DFT results

r2SCAN run on Y3GaO in Cmcm finished: volume per atom = 21 A^3/atom
r2SCAN+rVV10 run on Ba2CaAs2 in Ibam finished: volume per atom = 35 A^3/atom
r2SCAN run on Ag2CdSiSe4 in I-42m finished: volume per atom = 26 A^3/atom
PBEsol run on Ba2NbO4 in I4/mmm finished: volume per atom = 16 A^3/atom
rev-vdW-DF2 run on ZnMoO4 in P2/c finished: volume per atom = 11 A^3/atom; vs lab value: ZnMoO4 (P-1): volume = 14.27 Å³/atom (diffraction)
r2SCAN+rVV10 run on SmThN2 in R-3m finished: volume per atom = 17 A^3/atom
r2SCAN+rVV10 run on K2Zn5As4 in Cmcm finished: volume per atom = 21 A^3/atom; vs lab value: volume = 21.57 Å³/atom (173 K, diffraction)
r2SCAN+rVV10 run on CuAl3As2Se2 in P-4m2 finished: volume per atom = 22 A^3/atom
r2SCAN run on ScO2 in C2/m finished: volume per atom = 11 A^3/atom
r2SCAN run on AuAl in Pnma finished: volume per atom = 17 A^3/atom
r2SCAN run on UHfZr2C4 in R3m finished: volume per atom = 14 A^3/atom
r2SCAN+U run on Ra4MnTiO8 in Cmmm finished: volume per atom = 16 A^3/atom